Benchmark for WC-type TaN

Lattice constant a: experiment: 2.933 Å (WC type, formed under pressure); 2.94 Å (single crystal, single-crystal XRD); 2.938 Å (diffraction) | calculated: PBEsol 2.924 Å; PBE 2.95 Å; r²SCAN 2.936 Å
Bulk modulus: experiment: 369 GPa (powder, synchrotron XRD in a diamond anvil cell to 41 GPa) | calculated: CHGNet 0.3.0 (machine-learned potential) 322.4 GPa; LDA 389.4 GPa; PET-OMAD-S (machine-learned potential) 314.7 GPa; AM05 365.6 GPa; PBEsol 364.7 GPa; PBE 338.2 GPa; PET-OMat-S (machine-learned potential) 340.7 GPa; HSE06 373.5 GPa; r²SCAN 361 GPa; MACE-MPA-0 (machine-learned potential) 404.2 GPa; PET-MAD-S 1.6 (machine-learned potential) 259.1 GPa